DFT results

compound; symmetry; system; theory; result; measured
Mg2NF; R-3m; -; hybrid DFT (HSE06); calculated band gap 2.0 eV; -
triclinic RhCo₇Ta₄; P1̄; -; DFT (PBEsol); energy of formation -0.3 eV/atom; -
orthorhombic Al₂BaSe₂Te₂; Cccm; -; PBEsol+D3; calculated band gap 2.1 eV; -
tetragonal GaScCu₂S₄; I4̄; -; DFT (r2SCAN); lowest optical phonon at the zone centre (negative if imaginary) 74.51 cm⁻¹; -
orthorhombic Au₄Rb₄Se₃S; Imm2; -; PET-OMAD-S (machine-learned potential); energy of formation -0.7 eV/atom; -
orthorhombic Zn₆SeTe₅; Pmm2; -; r²SCAN+rVV10; mean electron mass 0.12 m_e; -
hexagonal KBC; P6₃/mmc; -; hybrid DFT (HSE06); calculated band gap 1.1 eV; -
orthorhombic NiRhMo₂; Pmmm; -; MACE-MPA-0 (machine-learned potential); bulk modulus 256 GPa; -
RbScSe2; P-3m1; on the lattice of KScSe2; hybrid DFT (HSE06); calculated band gap 2.4 eV; -
HgPb2ICl3; Cm; -; HISS; "hole mass (harmonic mean over directions) 0.763 m_e; highest zone-centre vibration of the computed cell 188.9 cm⁻¹"; -
SrLaAgIn; F-43m; -; vdW-DF-cx; energy of formation -0.4 eV/atom; -
chalcopyrite ZnGeAs₂; -; -; DFT (PBEsol); "lowest optical phonon at the zone centre (negative if imaginary) 66.37 cm⁻¹; mean lattice thermal conductivity at 300 K 17.43 W/(m K); lattice thermal conductivity across the c axis at 300 K 16.95 W/(m K); lattice thermal conductivity along the c axis at 300 K 18.41 W/(m K); mean lattice thermal conductivity at 300 K with a single isotope of each element 17.90 W/(m K)"; thermal conductivity = 11 W/(m K) (300 K), thermal conductivity = 11.3 W/(m K) (298 K)
orthorhombic Cu₃AgNi; Imm2; -1.5% biaxial strain in the (001) plane; DFT (PBEsol); lowest optical phonon at the zone centre (negative if imaginary) 103.9 cm⁻¹; -
Hf2TaW2N5; P3m1; -; DFT (PBEsol); "lowest optical phonon at the zone centre (negative if imaginary) 69.94 cm⁻¹; resistivity from phonons at 300 K (in the basal plane) 28.19 μΩ cm; resistivity from phonons at 300 K (along c) 144.6 μΩ cm; electron-phonon coupling constant λ 0.328; electrons' mean free path at 300 K 6.723 nm"; -
rock-salt ZnO; -; -1% uniaxial strain along [111]; DFT (PBEsol); volume 10 Å³/atom; unstrained ZnO (P63mc): volume = 11.90 Å³/atom (293 K, diffraction)
orthorhombic Zr₂HfO; Cmmm; on the lattice of HfTi2O; DFT (r2SCAN); "mean distance to the nearest neighbour 2.170 Å; mean distance from the Zr site to its 2 nearest neighbours 2.122 Å"; -
Ca2CrSbO6; C2/m; -; DFT (r2SCAN); lowest optical phonon at the zone centre (negative if imaginary) 99.35 cm⁻¹; -
tetragonal In₃PAs₂; I4̄m2; -; DFT (PBEsol); "elastic constant C44 37.10 GPa; Poisson's ratio (Hill average) 0.295; Vickers hardness (empirical estimate) 4.216 GPa; longitudinal speed of sound in a polycrystal 4.244 km/s; transverse speed of sound in a polycrystal 2.287 km/s; elastic Debye temperature 252.6 K"; -
Mg3Cd3Se2Te4; P3m1; -; DFT (PBEsol); bulk modulus 41 GPa; -
monoclinic NbScSr₂O₆; C2/m; -; DFT (r2SCAN); energy of formation -3.5 eV/atom; -
orthorhombic TlRb₂AsO₄; Imm2; -; DFT (PBEsol); bulk modulus 27 GPa; -
Y2BiO2; I4/mmm; -2.4% biaxial strain in the (100) plane; SevenNet-l3i5 (machine-learned potential); "energy relative to the unstrained cell 6.655 meV/atom; mean in-plane stress, positive in tension -2.142 GPa"; -
monoclinic GaIn₂NaBr₄; P2/m; -; OFR2; hole mass (harmonic mean over directions) 0.264 m_e; -
tetragonal NbZrGe₂Sb₂; P4mm; -2% biaxial strain in the (001) plane; DFT-LDA; "density of states within about 0.2 eV of the Fermi level 0.268 states/eV per atom; energy relative to the unstrained cell 12.92 meV/atom; mean in-plane stress, positive in tension -5.391 GPa"; -